Compound & Symmetry & Case & Method & Remark & Result & measured \\
\hline
WC-type zirconium monotelluride & - & - & PBEsol & - & D(E) averaged from about 0.4 eV below to about 0.4 eV above EF 0.250 states/eV per atom & - \\
K2ZrTaO6 & Fm-3m & - & SOGGA & - & D(E) averaged from about 0.4 eV below to about 0.4 eV above EF 0.480 states/eV per atom & - \\
Ti2Ni9Zn & P4/mmm, no. 123 & V_Zn (q = 0), 48-atom host supercell, chemical potentials taken from the elemental phases & PBEsol & - & E_form 2.7 eV & - \\
CuC4NH3I & P-1 & - & r2SCAN+D3(BJ) & - & theoretical band gap 0.9 eV & optical gap = 2.28 eV (powder, diffuse reflectance) \\
ordered WSe0.5Te1.5 & P2/m, no. 10 & 2D form, 1 monolayer & rVV10 & - & cleavage energy 0.5 J/m² & - \\
La6AlTe2 & P-62m, no. 189 & (10-10) face, 14.9-Å-thick slab & PBEsol & - & D(E) averaged from about 0.2 eV below to about 0.2 eV above EF 1.347 states/eV per atom & - \\
Ti3Co2Ga3 & P31m & neutral Ga-on-Ti antisite, 24-atom cell, from the pure elements & r²SCAN & - & E_form 1.6 eV & - \\
Ti2PtGe2 & P4/mbm & - & r²SCAN & - & D(E) averaged from about 0.4 eV below to about 0.4 eV above EF 0.653 states/eV per atom; GH 78.53 GPa; E_VRH 202.8 GPa; elastic stiffness c11 276.6 GPa; elastic stiffness c12 132.8 GPa; elastic stiffness c13 115.9 GPa & - \\
Pt2GeSi2 & P-1 & neutral Si vacancy (4-fold site), 30-atom cell & PBEsol & - & D(E) averaged from about 0.4 eV below to about 0.4 eV above EF 0.331 states/eV per atom & - \\
Hf2B3 & Cmcm, no. 63 & (100) face, 5.2-Å-thick slab & HSE06 & - & D(E) averaged from about 0.2 eV below to about 0.2 eV above EF 0.398 states/eV per atom & - \\
InGa5P2As4 & Cm, no. 8 & V_Ga (q = 0) (site 4 of 5), 36-atom host supercell, chemical potentials taken from the elemental phases & r²SCAN & doubtful & E_form 3.8 eV & - \\
Hf4TaN4 & I4/m, no. 87 & (001) face, 4.5-Å-thick slab & WC & - & D(E) averaged from about 0.2 eV below to about 0.2 eV above EF 0.511 states/eV per atom & - \\